DFT results

compound; symmetry; functional; cell volume per atom [A^3/atom]; measured
Na2S5; Pnma; r2SCAN+rVV10; 22.4; volume 23.19 Å³/atom (diffraction)
In4Ta4MoSe10; Amm2; rev-vdW-DF2; 22.9; -
Hf₄NH₅; R3̄m, no. 166; DFT-r2SCAN; 10.0; -
CaDy16HfSe7S20; Cm; DFT-r2SCAN; 27.1; -